First-principles data

Compound	Symmetry	Functional	Calculated VBM–CBM gap [eV]	measured
Gd2Ti2O5Te2	I4/mmm	HSE06	0.29	-
Bi6TiO8(PO4)2	C2	HSE06	4.15	-
ZnInAlO4	Cmcm	HSE06	3.33	-
Ag4HgGe2S7	Cc	HSE06	1.66	-
kyanite (Al2SiO5)	P-1	HSE06	7.70	band gap 9.4 eV (kyanite, 300 K, normal-incidence specular reflectance)
Sr2CuO2Cl	R-3m	HSEsol	4.18	-
Ag2NiGeO4	P2/m	r2SCAN+U	0.88	-
Ge(NH2)2F2	C2/m	r2SCAN+D4	4.69	-
Ag2GeS3	Cmc21	DD-RSH-CAM with spin-orbit coupling	2.04	band gap 1.98 eV (optical absorption edge)
anti-K2NiF4-type K4OBr2	-	HSE06	2.19	-
Bi3ScS6	R-3	HSE06	2.57	-
LaCuO2	P3m1	DD-r2SCANH with spin-orbit coupling	3.04	-